Measurements on InSb (F-43m) find a formation enthalpy of -7.44 kcal/mol, or -0.161 eV/atom (298 K).
Q: What does GGA-PBE give for InSb (P-6m2)?
A: The formation energy from the elements is 0.11 eV per atom.

Task: estimate the PBE+U result for Mn<sub>3</sub>O<sub>2</sub>F<sub>4</sub> (P4<sub>2</sub>/mnm).
Answer: unit-cell parameter a 4.879 Å and unit-cell parameter c 9.413 Å

Q: What does GGA-PBE give for ordered Cs<sub>0.5</sub>Na<sub>0.5</sub>Cl (R-3m) (-1.5% (0001) biaxial strain)?
A: The unit-cell parameter a is 4.377 Å, the unit-cell parameter c is 22.99 Å, the crystal density is 2.962 g/cm^3, the ⟨d<sub>NN</sub>⟩ is 3.069 Å, the shortest Cl nearest-neighbour distance is 2.952 Å and the longest Cl bond length in the first coordination shell is 2.952 Å.

Measurements on VO2 (P42/mnm) find a volume of 9.77 Å³/atom (diffraction).
Q: What does GGA-PBE give for rutile vanadium dioxide (initial space group P21/c)?
A: The volume is 10.0 Å^3/atom.

Task: estimate the B3LYP result for ordered BaZr<sub>0.5</sub>Ti<sub>0.5</sub>O<sub>3</sub> (Fm-3m).
Answer: theoretical smallest valence-to-conduction band gap at the same k-point 4.235 eV

Task: estimate the GGA-PBE result for ordered Hg<sub>0.5</sub>Zn<sub>0.5</sub>S (R3m) (2 GPa) (remark: without LO-TO splitting).
Answer: maximum zone-center phonon frequency (no LO-TO splitting) 321 1/cm

Q: What does DFT-LDA give for HFeS2 (Cmcm) (remark: doubtful)?
A: The formation energy from the elements is -0.46 eV per atom.

Task: estimate the GGA-PBEsol result for a sheet of W3S4Se2 (-3% uniaxial strain along a shortest lattice vector) (remark: doubtful).
Answer: ionization potential 5.20 eV

Task: estimate the GGA-PBE result for Zr<sub>9</sub>Re<sub>4</sub>Ni (P6<sub>3</sub>/mmc).
Answer: total magnetic moment per atom 0.00 μB/atom

Q: What does GGA-PBE give for PbSrTi2O6 (Pmm2) (on the lattice of PbSrHf2O6) (remark: doubtful)?
A: The effective mass of electrons is 0.98 m_0.

Task: estimate the r²SCAN result for HfTi<sub>2</sub>Ta<sub>3</sub>N<sub>6</sub> (Pmm2) (+1.5% uniaxial strain parallel to [001]).
Answer: volume 10.5 Å^3/atom

Task: estimate the GGA-PBE result for potassium hexahydridoplatinate (Fm-3m) (-1.2% (110) biaxial strain).
Answer: volume 14.9 Å^3/atom

Q: What does GGA-PBE give for ZrCuAl<sub>2</sub> (P4/nmm)?
A: The N(E) within ~0.2 eV of E<sub>F</sub> is 0.427 states/eV per atom, the Hill shear modulus is 61.20 GPa, the modulus of elasticity (Hill average) is 153.0 GPa, the elastic stiffness c11 is 182.3 GPa, the elastic stiffness c12 is 70.40 GPa and the elastic stiffness c13 is 65.43 GPa.

Q: What does GGA-PBE give for ZrN (P63/mmc)?
A: The softest optical mode frequency at q = 0 (negative if unstable) is 172.7 1/cm.

Task: estimate the GGA-PBE result for ordered Si<sub>0.5</sub>Ge<sub>0.5</sub>O<sub>2</sub> (Cmmm) (in the TiGeO<sub>4</sub> lattice).
Answer: theoretical energy band gap 1.08 eV

Task: estimate the r²SCAN result for ZnI<sub>2</sub>O<sub>6</sub> (P2<sub>1</sub>).
Answer: volume 14.7 Å^3/atom

As measured, unstrained NiCl2 (R-3m) has a volume of 20.31 Å³/atom (diffraction).
Task: estimate the MACE-MPA-0+D3(BJ) (machine-learned potential) result for CdCl2-type nickel(II) chloride (R-3m) (-3% (0001) biaxial strain).
Answer: volume 19.8 Å^3/atom

Task: estimate the MACE-MPA-0+D3(BJ) (machine-learned potential) result for ordered In<sub>0.5</sub>Ga<sub>0.5</sub>Te (P-6m2).
Answer: K<sub>0</sub> 26 GPa

Task: estimate the r²SCAN result for W7Mo (P-4m2) (remark: doubtful).
Answer: N(E) within ~0.2 eV of E<sub>F</sub> 0.346 states/eV per atom

Q: What does GGA-PBEsol give for Cu4BiAs3S4 (Pm) (+0.8% biaxial strain in the (001) plane) (remark: doubtful: the average over energy may be far from the value at the Fermi level itself, and can even change the other way)?
A: The N(E) within ~0.4 eV of E<sub>F</sub> is 0.131 states/eV per atom.

In experiments on unstrained MgSiN2 (wurtzite-type superstructure, orthorhombic, Pna21), the band gap is 5.6 eV (powder, X-ray absorption and emission spectroscopy).
Task: estimate the GGA-PBE result for chalcopyrite magnesium silicon nitride (I-42d) (+1% uniaxial strain parallel to [110]).
Answer: theoretical energy band gap 3.55 eV

Task: estimate the GGA-PBEsol result for ordered Zr<sub>0.75</sub>Ti<sub>0.25</sub>N (Pm-3m).
Answer: formation energy from the elements -1.91 eV per atom

Q: What does MACE-MPA-0 (machine-learned potential) give for Be<sub>3</sub>Mg (P-6m2) (remark: without LO-TO splitting)?
A: The maximum zone-center phonon frequency (no LO-TO splitting) is 579 1/cm.

Task: estimate the GGA-PBE result for PbTi2HfO6 (P4/mmm).
Answer: volume 11.8 Å^3/atom

Task: estimate the PET-MAD-S 1.6+D3(BJ) (machine-learned potential) result for trigonal tellurium (-1.6% (0001) biaxial strain).
Answer: elastic strain energy 1.045 meV/atom and ⟨σ<sub>∥</sub>⟩ (tension positive) -0.296 GPa

Q: What does r²SCAN give for WSTe (Pm) (-3% uniaxial strain parallel to [010])?
A: The N(E) within ~0.4 eV of E<sub>F</sub> is 0.262 states/eV per atom.

Task: estimate the GGA-PBEsol result for MgTaNbO<sub>6</sub> (P4<sub>2</sub>nm) (+2.25% (001) biaxial strain).
Answer: out-of-plane strain ε<sub>⊥</sub> for the (001) orientation -1.268 %

Task: estimate the r²SCAN result for InAlS<sub>3</sub> (Cm).
Answer: formation energy from the elements -0.95 eV per atom

Q: What does SevenNet-l3i5+D3(BJ) (machine-learned potential) give for SiCO<sub>4</sub> (Cmmm) (3 GPa) (remark: doubtful: it relaxed to a cell whose proportions differ from the given one's by over 8%)?
A: The volume is 7.5 Å^3/atom.

Task: estimate the PBE0 result for GaB<sub>3</sub>N<sub>2</sub>P<sub>2</sub> (Imm2).
Answer: theoretical energy band gap 2.92 eV

Task: estimate the MACE-MPA-0 (machine-learned potential) result for W5Ge4Si6 (Cm) (-1% biaxial strain in the (001) plane).
Answer: volume 14.0 Å^3/atom

Q: What does DFT-LDA give for RuPt2NiSi2 (R-3m)?
A: The N(E) within ~0.2 eV of E<sub>F</sub> is 0.911 states/eV per atom.